Simulation summary

Mo2S3 [P-1, #2] was studied in r2SCAN+rVV10, where its cell volume per atom equals 16.6 Å³ per atom. Experimentally, Mo2S3 (P21/m) has a volume of 16.48 Å³/atom (diffraction).
Li2BaCd4 [I4/mmm, #139] was studied in r²SCAN, where its ρ equals 5.78 g/cm^3, its formation energy with respect to competing phases equals 23 meV/atom, its cohesive energy equals 1.64 eV atom⁻¹ and its total DOS at the Fermi energy equals 0.45 per eV per atom.
Within r²SCAN, GaAl3N4 [Pm] is found to have a ρ of 4.03 g/cm^3, a formation energy with respect to competing phases of 4 meV/atom and a cohesive energy of 5.48 eV atom⁻¹.
NaCl-type SnAs was studied in r²SCAN, where its ρ equals 6.76 g/cm^3, its cohesive energy equals 3.09 eV atom⁻¹ and its total DOS at the Fermi energy equals 0.307 per eV per atom.
KNiGa4As2 [R-3m, #166] was studied in GGA-PBEsol, where its compression modulus equals 55 GPa.
Within r²SCAN, LiAlSiTe4 [I-4] is found to have a shear modulus of 14 GPa and a Young modulus of 36 GPa.
Sr3Ca2YAlSn5O18 [P21/m] (gap: HSE06, wavelength: 589, thickness: 500) was studied in an independent-particle absorption spectrum (r2SCAN, shifted to HSE06's gap), where its calculated absorption onset relative to the band gap equals 0.26 eV, its 589 nm refractive index equals 1.95 and its optical birefringence at 589 nm equals 0.062.
Hf4GaSnC2 [P-6m2, #187] was studied in GGA-PBEsol, where its E_f equals -0.83 eV atom⁻¹.